DFT results

BaMgTl2Cl6 (R-3) | DSH | calculated direct band gap 6.628 eV
SnGe3O4 (P1), +2.25% biaxial strain in the (001) plane | HSE06 | calculated direct band gap 2.314 eV
elpasolite Cs2KAlF6 | PBE0 | calculated direct band gap 9.745 eV
In3AsS3 (Cm) | r²SCAN | calculated direct band gap 0.794 eV
beta-strontium dibromide (Fm-3m) | revPBE0 | calculated direct band gap 6.533 eV
rhombohedral MgZn2In2O6 (R3m) | HSE06 | calculated direct band gap 2.717 eV
monoclinic InGaAlAs3 (Cc) | LDA | calculated direct band gap 0.614 eV
triclinic antimony(III) bromide (P-1), at 3 GPa | evGW0@r²SCAN | calculated direct band gap 3.052 eV
rhombohedral MgSc2HfO6 (R3) | r²SCAN+D3(BJ)-ATM | calculated direct band gap 5.176 eV
tetragonal AgHg2AlTe4 (I-42m), at 1.5 GPa | HSEsol | calculated direct band gap 1.058 eV
monoclinic Mg2Sn2Se3Te (Cm), -2% biaxial strain in the (100) plane | GLLB-SC | calculated direct band gap 1.171 eV
tetragonal MgHgZn2Se4 (P-4m2), -1.5% biaxial strain in the (001) plane | r²SCAN50 (remark: doubtful: differences from other cells or methods may come from unequal k-meshes, smearings or other settings) | calculated direct band gap 4.020 eV
rhombohedral In3AlP3Bi (R3m) | MN15-L | calculated direct band gap 0.364 eV
cubic Ca6HfO8 (Fm-3m) | HSE06 | calculated direct band gap 5.847 eV
cubic germanium(IV) oxide (Pa-3) | revM11 | calculated direct band gap 8.830 eV; vs lab value: GeO2 (rutile, P42/mnm): band gap = 4.68 eV (10 K, optical absorption)
HfTi2Pt4Bi4 (I-42m), on the lattice of HfTi2Pt4Sb4 | PBE0-1/3+SOC | calculated direct band gap 2.595 eV